formula, symmetry, system, functional, remark, result, observed
PbMgSe2, Cm, -, rev-vdW-DF2, -, formation energy -0.7 eV per atom, -
trigonal ordered Hg0.5Zn0.5S, "P3m1, No. 156", -, DFT-LDA, -, volume 22 Å³ per atom, -
orthorhombic potassium lithium vanadium sulfide K2LiVS4, "Fddd, No. 70", "(001) biaxial strain, ε = +1%", PET-MAD-S 1.6 (machine-learned potential), -, "energy relative to the unstrained cell 0.598 meV/atom; mean in-plane stress, positive in tension 0.365 GPa", -
trigonal lithium rhodium scandium oxide Li2RhScO4, "P-3m1, No. 164", -, GGA-PBE, -, volume 12 Å³ per atom, -
GeBrI, -, two-dimensional structure, GGA-PBEsol, -, lowest optical phonon at the zone centre (negative if imaginary) 78.78 cm⁻¹, -
tetragonal sodium tin sulfide Na4SnS4, "P-421c, No. 114", +2% axial strain along [110] at fixed cross-section, HSE06@PBE, -, calculated smallest direct gap 3.033 eV, -
In3GaAl2N6, P3m1, -, HSE06@PBE, -, calculated band gap 1.3 eV, -
trigonal Zn3SiSe, "P3m1, No. 156", -, DFT-LDA, -, formation energy 0.0 eV per atom, -
B27 FeB, -, NSP calculation, GGA-PBE, -, lattice constant a 5.218 Å; lattice constant b 3.101 Å; lattice constant c 3.908 Å; density 7.001 g/cm³; mean distance to the nearest neighbour 1.968 Å, "FeB (Pnma): a = 5.505 Å (powder XRD, on the paper's own axes); FeB (orthorhombic, Pnma): density 6.73 g/cm³ (theoretical density)"
GeSi4C5, R3m, at 6 GPa, GFN1-xTB (tight binding), -, volume 11 Å³ per atom, -
rhombohedral Ga3PO7, "R3m, No. 160", -, GGA-PBEsol, -, formation energy -2.1 eV per atom, -
titanium nitride TiN, -, -, DFT-LDA, -, volume 9 Å³ per atom, volume 9.51 Å³/atom (diffraction)
Ni6SbTe2, I4mm, +3.38% shear strain between [001] and [100], r²SCAN, -, density of states within about 0.2 eV of the Fermi level 0.659 states/eV per atom, -
monoclinic potassium chromium iridium oxide KCr2Ir2O8, "C2/m, No. 12", -, PBE+U, -, lattice constant a 14.12 Å; lattice constant b 3.120 Å; lattice constant c 9.873 Å; β of the conventional cell 131.8 °, -
rhombohedral lutetium aluminum oxide LuAl3O6, "R3, No. 146", -, mBJ, doubtful, hole mass (harmonic mean over directions) 3.863 m_e, -
orthorhombic FeBaSTe, "Pmm2, No. 25", -, PET-OMat-S (machine-learned potential), doubtful: it relaxed to a cell whose proportions differ from the given one's by over 8%, lowest optical phonon at the zone centre (negative if imaginary) -104.8 cm⁻¹, -